Within DFT (PBE), L12 Pd3Fe (space group Pm-3m) is found to have a second-order elastic constant C12 of 141.2 GPa, a second-order elastic constant C44 of 93.35 GPa, a largest local spin magnetic moment μ_spin of 3.297 μB, a Poisson's ratio (Voigt–Reuss–Hill average) of 0.324, a longitudinal sound velocity v_l (polycrystalline) of 4.946 km/s and a polycrystalline shear wave velocity of 2.526 km/s. Measurements on it find a C44 of 90 GPa (L12 ordered (Cu3Au type), 80 K) and an ordered moment of 3.1 μB (Cu3Au type, for Fe, atomically ordered, neutron diffraction).

CrH2 (space group Fm-3m) was studied in DFT (PBE) (remark: not the ground state), where its second-order elastic constant C12 equals 104.3 GPa, its second-order elastic constant C44 equals 100.9 GPa, its largest local spin magnetic moment μ_spin equals 0.848 μB, its Poisson's ratio (Voigt–Reuss–Hill average) equals 0.254, its longitudinal sound velocity v_l (polycrystalline) equals 7.701 km/s and its polycrystalline shear wave velocity equals 4.421 km/s.

Within DFT-LDA, Ni (space group Fm-3m) is found to have a second-order elastic constant C12 of 212.7 GPa, a second-order elastic constant C44 of 157.4 GPa, a largest local spin magnetic moment μ_spin of 0.612 μB, a Poisson's ratio (Voigt–Reuss–Hill average) of 0.307, a longitudinal sound velocity v_l (polycrystalline) of 6.534 km/s and a polycrystalline shear wave velocity of 3.445 km/s. Experimentally, it has a C12 of 147.3 GPa (fcc), a C44 of 125 GPa (single crystal, 300 K), an ordered moment of 0.6 μB (fcc, for Ni, 0 K, neutron diffraction), a Poisson's ratio of 0.31 (fcc), a longitudinal speed of sound of 5.81 km/s (298 K) and a transverse speed of sound of 3.13 km/s (polycrystal).

Within DFT (PBEsol), RuCo2Al (space group Fm-3m) is found to have a second-order elastic constant C12 of 189.9 GPa, a second-order elastic constant C44 of 141.2 GPa, a largest local spin magnetic moment μ_spin of 1.463 μB, a direction-averaged ω_p of 4.810 eV, a mean ρ_0 × λ over crystal directions of 8.801 10⁻¹⁶ Ω m² and a Poisson's ratio (Voigt–Reuss–Hill average) of 0.326.

Mn (space group Im-3m) was studied in DFT (PBE) (remark: not the ground state), where its second-order elastic constant C12 equals 241.8 GPa, its second-order elastic constant C44 equals 140.1 GPa, its largest local spin magnetic moment μ_spin equals 0.812 μB and its Poisson's ratio (Voigt–Reuss–Hill average) equals 0.393. Measurements on Mn (I-43m) find an ordered moment of 0.6 μB (for Mn). Measurements on Mn (cubic) find a Poisson's ratio of 0.24.

Within DFT (PBEsol), VMn2Sn (space group Fm-3m) (remark: doubtful) is found to have a second-order elastic constant C12 of 162.1 GPa, a second-order elastic constant C44 of 107.9 GPa, a largest local spin magnetic moment μ_spin of 0.751 μB, a Poisson's ratio (Voigt–Reuss–Hill average) of 0.308, a longitudinal sound velocity v_l (polycrystalline) of 6.179 km/s and a polycrystalline shear wave velocity of 3.256 km/s.

Within DFT (r2SCAN), bcc Fe (space group Im-3m) is found to have a second-order elastic constant C12 of 155.9 GPa, a second-order elastic constant C44 of 99.69 GPa, a largest local spin magnetic moment μ_spin of 2.693 μB, a Poisson's ratio (Voigt–Reuss–Hill average) of 0.336, a longitudinal sound velocity v_l (polycrystalline) of 5.815 km/s and a polycrystalline shear wave velocity of 2.888 km/s. In the lab, Fe (Im-3m) shows a C12 of 140 GPa (α, 298 K), a C44 of 117 GPa (single crystal, 298 K), an ordered moment of 2.18 μB (for Fe, net of 3d and 4s parts, neutron diffraction), a Poisson's ratio of 0.28 (α, 293 K), a longitudinal speed of sound of 5950 m/s, or 5.95 km/s (293 K) and a transverse speed of sound of 3.23 km/s (polycrystal, 293 K).

NbReS4 (space group P-6m2) was studied in PBE+D3(BJ), where its second-order elastic constant C12 equals 63.24 GPa, its second-order elastic constant C13 equals -7.69 GPa, its second-order elastic constant C33 equals 77.63 GPa, its second-order elastic constant C44 equals 16.33 GPa and its Poisson's ratio (Voigt–Reuss–Hill average) equals 0.235.

CrHfN2 (space group P4/mmm) was studied in DFT (PBE), where its second-order elastic constant C12 equals 145.6 GPa, its second-order elastic constant C13 equals 96.94 GPa, its second-order elastic constant C33 equals 538.4 GPa, its second-order elastic constant C44 equals 124.0 GPa, its largest local spin magnetic moment μ_spin equals 2.741 μB and its Poisson's ratio (Voigt–Reuss–Hill average) equals 0.227.

CoH (space group Fm-3m) was studied in DFT (PBEsol), where its second-order elastic constant C12 equals 152.8 GPa, its second-order elastic constant C44 equals 131.6 GPa, its largest local spin magnetic moment μ_spin equals 1.189 μB, its Poisson's ratio (Voigt–Reuss–Hill average) equals 0.269, its longitudinal sound velocity v_l (polycrystalline) equals 7.081 km/s and its polycrystalline shear wave velocity equals 3.981 km/s. Experimentally, it has an ordered moment of 1.3 μB (powder, for Co).

NiPd (space group P4/nmm) was studied in DFT (PBEsol), where its second-order elastic constant C12 equals 132.6 GPa, its second-order elastic constant C13 equals 185.5 GPa, its second-order elastic constant C33 equals 250.6 GPa, its second-order elastic constant C44 equals 118.6 GPa, its largest local spin magnetic moment μ_spin equals 0.765 μB and its direction-averaged ω_p equals 5.994 eV.

Within DFT (PBEsol), layered LiNiO2 (space group R-3m) is found to have a second-order elastic constant C12 of 163.2 GPa, a second-order elastic constant C13 of 69.96 GPa, a second-order elastic constant C33 of 201.3 GPa, a second-order elastic constant C44 of 46.81 GPa, a largest local spin magnetic moment μ_spin of 0.750 μB and a Poisson's ratio (Voigt–Reuss–Hill average) of 0.377.

Within DFT (PBEsol), L21 Co2CrGa is found to have a second-order elastic constant C12 of 205.7 GPa, a second-order elastic constant C44 of 151.9 GPa, a largest local spin magnetic moment μ_spin of 1.536 μB and a Poisson's ratio (Voigt–Reuss–Hill average) of 0.336.

Within WC, RbTlTe2 (space group P63/mmc) is found to have a second-order elastic constant C12 of 25.64 GPa, a second-order elastic constant C13 of 18.30 GPa and a second-order elastic constant C33 of 46.05 GPa.

Within DFT (PBE), Mn3Al (space group Fm-3m) (remark: not the ground state) is found to have a second-order elastic constant C12 of 142.9 GPa, a second-order elastic constant C44 of 136.1 GPa, a largest local spin magnetic moment μ_spin of 0.989 μB, a Poisson's ratio (Voigt–Reuss–Hill average) of 0.281, a longitudinal sound velocity v_l (polycrystalline) of 6.580 km/s and a polycrystalline shear wave velocity of 3.631 km/s.

Fe3Sn (space group Fm-3m) was studied in DFT (PBE), where its second-order elastic constant C12 equals 136.2 GPa, its second-order elastic constant C44 equals 90.81 GPa, its largest local spin magnetic moment μ_spin equals 2.632 μB and its Poisson's ratio (Voigt–Reuss–Hill average) equals 0.375. Experimentally, Fe3Sn (D0_19, P63/mmc) has an ordered moment of 2.27 μB (for Fe, 77 K).

YNi3 (space group Pm-3m) was studied in DFT (PBEsol), where its second-order elastic constant C12 equals 105.7 GPa, its second-order elastic constant C44 equals 71.69 GPa, its largest local spin magnetic moment μ_spin equals 0.108 μB, its Poisson's ratio (Voigt–Reuss–Hill average) equals 0.309, its longitudinal sound velocity v_l (polycrystalline) equals 5.160 km/s and its polycrystalline shear wave velocity equals 2.712 km/s. Measurements on YNi3 (R-3m) find an ordered moment of 0.073 μB (for Ni, neutron diffraction).

VMn2Tl (space group Fm-3m) was studied in DFT (r2SCAN) (remark: doubtful), where its second-order elastic constant C12 equals 84.34 GPa, its second-order elastic constant C44 equals 68.17 GPa, its largest local spin magnetic moment μ_spin equals 3.828 μB, its Poisson's ratio (Voigt–Reuss–Hill average) equals 0.360, its longitudinal sound velocity v_l (polycrystalline) equals 3.688 km/s and its polycrystalline shear wave velocity equals 1.723 km/s.

Within DFT (PBE), τ-MnAl (space group P4/mmm) is found to have a second-order elastic constant C12 of 46.42 GPa, a second-order elastic constant C13 of 102.7 GPa, a second-order elastic constant C33 of 145.6 GPa, a second-order elastic constant C44 of 122.2 GPa and a largest local spin magnetic moment μ_spin of 2.359 μB. When MnAl (τ, P4/mmm) is measured, the ordered moment is 1.94 μB (for Mn).

Within PBE+rVV10L, Co (space group Fm-3m) is found to have a second-order elastic constant C12 of 178.0 GPa, a second-order elastic constant C44 of 150.2 GPa, a largest local spin magnetic moment μ_spin of 1.680 μB, a Poisson's ratio (Voigt–Reuss–Hill average) of 0.292, a longitudinal sound velocity v_l (polycrystalline) of 6.320 km/s and a polycrystalline shear wave velocity of 3.426 km/s. Experimentally, it has a C12 of 160 GPa (298 K), a C44 of 92 GPa (298 K) and a Poisson's ratio of 0.337 (β (fcc), 298 K). Experimentally, Co (P63/mmc) has a transverse speed of sound of 3000 m/s. Experimentally, Co (cubic close-packed (fcc), nanocrystalline, Fm-3m) has an ordered moment of 1.8 μB (film, 21.6 nm, for Co, 300 K, SQUID magnetometry). Experimentally, Co (hcp, P63/mmc) has a longitudinal speed of sound of 5798 m/s (polycrystal).

AgCo2 (space group P-3m1) was studied in DFT (PBE), where its second-order elastic constant C12 equals 111.4 GPa, its second-order elastic constant C13 equals 77.91 GPa, its second-order elastic constant C33 equals 238.0 GPa, its second-order elastic constant C44 equals 44.42 GPa, its largest local spin magnetic moment μ_spin equals 1.721 μB and its Poisson's ratio (Voigt–Reuss–Hill average) equals 0.312.

tetrataenite (NiFe) was studied in DFT (r2SCAN), where its second-order elastic constant C12 equals 71.37 GPa, its second-order elastic constant C13 equals 151.5 GPa, its second-order elastic constant C33 equals 294.3 GPa, its second-order elastic constant C44 equals 114.0 GPa, its largest local spin magnetic moment μ_spin equals 2.909 μB and its Poisson's ratio (Voigt–Reuss–Hill average) equals 0.320. Experiment gives Fe0.5Ni0.5 (alloy, Fm-3m) an ordered moment of 2.6 μB (for Fe, neutron diffraction and magnetometry).

Within DFT (PBEsol), Heusler MnCo2Ga (space group Fm-3m) is found to have a second-order elastic constant C12 of 189.3 GPa, a second-order elastic constant C44 of 159.8 GPa, a largest local spin magnetic moment μ_spin of 2.659 μB, a Poisson's ratio (Voigt–Reuss–Hill average) of 0.309, a longitudinal sound velocity v_l (polycrystalline) of 6.204 km/s and a polycrystalline shear wave velocity of 3.263 km/s. In experiments on it, the ordered moment is 3 μB (L21, for Mn).

Co3Au (space group Pm-3m) was studied in DFT (PBEsol) (remark: doubtful), where its second-order elastic constant C12 equals 164.7 GPa.